{"formula": "orthorhombic HgMg3Te4", "sg": "Amm2, orthorhombic", "case": "under uniaxial strain of +2% in the [001] direction, other dimensions fixed", "xc": "r2SCAN meta-GGA", "lowest optical phonon at the zone centre (negative if imaginary) [cm⁻¹]": 24.83}
{"formula": "tetragonal In4AlAs5", "sg": "I-4m2, tetragonal", "xc": "HLE17", "computed smallest direct gap [eV]": 0.230}
{"formula": "Ag4TiS4", "sg": "I-42m", "xc": "PET-OMat-S (machine-learned potential)", "formation energy [eV per atom]": -0.48}
{"formula": "tetragonal BaCd2AgSi", "sg": "I4mm, tetragonal", "xc": "SOGGA", "density of states within about 0.2 eV of the Fermi level [states/eV per atom]": 0.364}
{"formula": "La2N", "sg": "P4/mmm", "xc": "DFT (PBEsol)", "volume [Å³ per atom]": 23.2}
{"formula": "cubic lithium arsenide (Li3As)", "sg": "Pm-3n, cubic", "xc": "vdW-DF2", "volume [Å³ per atom]": 15.4, "expt.": "Li3As (P63/mmc): volume = 16.27 Å³/atom (diffraction)"}
{"formula": "V2TaNbC4", "sg": "Pmm2", "xc": "MACE-MPA-0 (machine-learned potential)", "lowest optical phonon at the zone centre (negative if imaginary) [cm⁻¹]": 117.5}
{"formula": "tetragonal YInN2", "sg": "I4_1/amd, tetragonal", "xc": "r2SCAN meta-GGA", "remark": "without LO-TO splitting", "highest zone-center phonon frequency [cm⁻¹]": 506}
{"formula": "cubic Rb2LiGaF6", "sg": "Fm-3m, cubic", "xc": "DD-r²SCANH", "computed band gap [eV]": 12.57}
{"formula": "CsRb2Br3", "sg": "P-3m1", "xc": "HSE06 hybrid DFT", "computed band gap [eV]": 5.40}
{"formula": "Au2CrO2", "sg": "P-3m1", "case": "-1% biaxial strain in the (0001) plane", "xc": "HSE06 hybrid DFT", "remark": "doubtful: the k-mesh, or the interpolation on it, may be too coarse", "net magnetic moment [μB per atom]": 0.59}
{"formula": "monoclinic AgInZrSe3", "sg": "P2_1/m, monoclinic", "xc": "DFT-LDA", "computed band gap [eV]": 0.39}
{"formula": "hexagonal YCo3B2", "sg": "P6/mmm, hexagonal", "xc": "HSE06 hybrid DFT", "density of states within about 0.2 eV of the Fermi level [states/eV per atom]": 0.302}
{"formula": "Mo2W2Se7S", "sg": "Cm", "case": "-1.5% uniaxial strain along [001]", "xc": "DFT-LDA", "volume [Å³ per atom]": 19.1}
{"formula": "MgZrIrMn", "sg": "F-43m", "xc": "DFT (PBEsol)", "bulk modulus [GPa]": 126}
{"formula": "orthorhombic magnesium orthovanadate (Mg3V2O8)", "sg": "Cmce, orthorhombic", "case": "under biaxial strain of -1% in the (001) plane", "xc": "DD-RSH-CAM", "computed band gap [eV]": 7.00, "expt.": "unstrained Mg3V2O8 (Cmce): optical gap = 3.85 eV (fundamental absorption boundary, optical absorption)"}
{"formula": "orthorhombic Cs2CdS2", "sg": "Ibam, orthorhombic", "case": "under biaxial strain of +0.8% in the (010) plane", "xc": "MS1", "volume [Å³ per atom]": 36.5}
{"formula": "In7AlSb8", "sg": "R3m", "xc": "PET-MAD-S 1.6+D3(BJ) (machine-learned potential)", "shear modulus (Hill average) [GPa]": 21.62, "Young's modulus (Hill average) [GPa]": 56.07, "elastic constant C11 [GPa]": 79.28, "elastic constant C12 [GPa]": 30.90, "elastic constant C13 [GPa]": 26.64, "elastic constant C33 [GPa]": 86.19}
{"formula": "hexagonal Ti4AlSiC2", "sg": "P-6m2, hexagonal", "xc": "r2SCAN meta-GGA", "resistivity at 300 K [μΩ cm]": 19.5}
{"formula": "tetragonal YInAl2N4", "sg": "I-4, tetragonal", "xc": "HSE06 hybrid DFT", "formation energy [eV per atom]": -1.09}
{"formula": "karrooite (MgTi2O5)", "sg": "Cmcm", "xc": "HSE06+BSE", "binding energy of the lowest direct exciton [eV]": 0.724, "energy of the lowest bright exciton [eV]": 3.986, "refractive index at 589 nm with excitons": 2.250, "expt.": "refractive index = 2.23 (at 589 nm, greatest principal value)"}
{"formula": "monoclinic HfZr3O2", "sg": "C2/m, monoclinic", "xc": "DFT (PBEsol)", "density of states within about 0.4 eV of the Fermi level [states/eV per atom]": 0.475, "shear modulus (Hill average) [GPa]": 104.8, "Young's modulus (Hill average) [GPa]": 261.1, "highest zone-centre vibration of the computed cell [cm⁻¹]": 448.4, "energy of mixing from Zr2O and Hf2O in the Pnnm structure [meV/atom]": 0.834, "Poisson's ratio (Hill average)": 0.246}
{"formula": "tetragonal W2Mo2Si5Ge3", "sg": "I4mm, tetragonal", "xc": "PET-OMat-S (machine-learned potential)", "volume [Å³ per atom]": 14.3}
{"formula": "tetragonal CsKSe", "sg": "P4/nmm, tetragonal", "xc": "PET-OMAD-S (machine-learned potential)", "remark": "without LO-TO splitting", "highest zone-center phonon frequency [cm⁻¹]": 146}